1. MnCo$_{3}$ in P4/mmm, tetragonal, (001)-plane biaxial strain: +2%: r2SCAN+rVV10 DOS within ~0.2 eV of E$_{F}$ 0.789 states/eV per atom, average Fermi velocity 2.825 10⁵ m/s, spin polarization ratio near the Fermi energy -62.82 %, highest spin moment of any atom 3.357 Bohr magnetons; vs experiment: unstrained Co0.75Mn0.25 (alloy, Fm-3m): ordered moment 0.6 μB (for Co, average moment)
2. NiMo in P4/mmm, tetragonal: DFT (PBEsol) mass per unit volume 10.09 g/cm3, mean nearest-neighbor separation 2.606 Å, cell parameter a 2.606 Å, c lattice constant 3.750 Å, average Mo-site bond length (12 nearest neighbors) 2.621 Å
3. ordered HgSe$_{0.8}$Te$_{0.2}$ in I$\bar{4}$m2, tetragonal: PET-MAD-S 1.6 (machine-learned potential) V/N 31 Å³ per atom
4. MnFePtCo$_{5}$ in Pmmm, orthorhombic, under uniaxial strain of -1.2% in the [001] direction: SevenNet-0 (machine-learned potential) E$_{strain}$ 0.811 meV per atom, stress along the uniaxial loading direction (positive for tension) -1.893 GPa
5. Pb$_{2}$FeTaO$_{6}$ in P4/mmm, tetragonal: AM05 (remark: not the ground state) net spin moment 0.4 Bohr magnetons per atom
6. SiS2-type BeCl$_{2}$: rVV10 (remark: doubtful: the result may have an error that comes from the set-up or the analysis) electron effective mass 0.50 m₀
7. L12 PtNi$_{3}$ in Pm$\bar{3}$m, cubic: r2SCAN meta-GGA DOS within ~0.2 eV of E$_{F}$ 1.242 states/eV per atom, average Fermi velocity 2.932 10⁵ m/s, spin polarization ratio near the Fermi energy -75.35 %, highest spin moment of any atom 0.853 Bohr magnetons
8. Al2LuO6Y in R32, no. 155, +1% biaxial strain in the (0001) plane: DFT (PBE) electron effective mass 0.58 m₀